First-principles data

| formula | symmetry | case | theory | remark | theoretical band gap Eg [eV] | experiment |
|---|---|---|---|---|---|---|
| orthorhombic ordered Sc0.75Ga0.25N | Pmmm, No. 47 | +2.4% (010) biaxial strain, out-of-plane dimension fixed | WC | - | 0.50 | - |
| monoclinic BaCa2I4Br2 | C2, No. 5 | - | HISS | - | 5.49 | - |
| monoclinic ZnSeF | C2, No. 5 | under biaxial strain of +1.6% in the (001) plane | optB86b-vdW | - | 1.67 | - |
| TiTe2 | P63mc | +1.5% biaxial strain in the (0001) plane | PBEsol+DMFT | - | 0.00 | unstrained TiTe2 (P-3m1): band gap = 0 eV (metallic, no gap) |
| SrGeSSe | P4/mmm | - | WC | - | 0.56 | - |
| RhCuAg4 | Pmmm | - | r2SCAN meta-GGA | - | 0.00 | - |
| monoclinic Mg2Zn2CdO5 | Cm, No. 8 | - | rev-vdW-DF2 | - | 1.02 | - |
| trigonal SnBi4O7 | P-3m1, No. 164 | - | HSE06 hybrid DFT | doubtful | 0.28 | - |
| rhombohedral Li2BaMg2Ga2 | R-3m, No. 166 | - | DFT (PBEsol) | - | 0.00 | - |
| zinc-blende ZnS | F-43m, No. 216 | [001] axis strained uniaxially by +2% | vdW-DF3-opt1 | - | 1.95 | unstrained ZnS (zincblende, F-43m): band gap = 3.66 eV (300 K, direct) |
| rhombohedral Ba6MgZnO8 | R32, No. 155 | - | evGW@r2SCAN | - | 3.75 | - |
| CuInW2O8 | C2/c | - | HSE06 hybrid DFT | - | 2.13 | - |
| tetragonal TaAsO5 | P4/nmm, No. 129 | [110] axis strained uniaxially by -1.2% | optPBE-vdW | - | 3.51 | - |
| CaCdOTe | P63mc | - | DD-RSH-CAM | - | 1.78 | - |
| MgZrTiO5 | Cmc21 | at 2 GPa | HISS | - | 5.85 | - |
| trigonal ordered In0.5Al0.5N | P3m1, No. 156 | - | GLLB-SC | - | 2.05 | In0.5Al0.5N (alloy, wurtzite, P63mc): optical gap = 2.56 eV (film, sputtered on sapphire, degenerate n-type 10^20-10^21 cm-3, Burstein-Moss shifted) |
| β-Sn | - | under biaxial strain of +2.4% in the (100) plane | MS1 | - | 0.00 | unstrained Sn (I41/amd): band gap = 0 eV (a metal, no gap) |
| tetragonal ordered Ga0.25Al0.75N | P-4m2, No. 115 | +2% (100) biaxial strain, out-of-plane dimension fixed | HSE06 hybrid DFT | - | 4.32 | Ga0.25Al0.75N (alloy, wurtzite, P63mc): band gap = 5.25 eV (film, 300 K, deep-UV photoluminescence) |
| hexagonal CsSrCO3F | P-6m2, No. 187 | under biaxial strain of -0.75% in the (11-20) plane | HSE06 hybrid DFT | - | 6.10 | - |
| vacancy-ordered double perovskite Cs2HfBr6 | Fm-3m | - | mTASK | - | 4.81 | - |
| tetragonal Ti3Zn2In | P4/mmm, No. 123 | - | HSE06 hybrid DFT | - | 0.00 | - |
| hexagonal NbSi2 | - | - | rSCAN | - | 0.00 | band gap = 0 eV (a metal, no gap) |
| orthorhombic In2GaAsBi2 | Imm2, No. 44 | using the In2GaAsSb2 cell parameters | DFT (PBEsol) | - | 0.00 | - |
| triclinic In2AlGaSe6 | P1, No. 1 | - | HSEsol | - | 1.92 | - |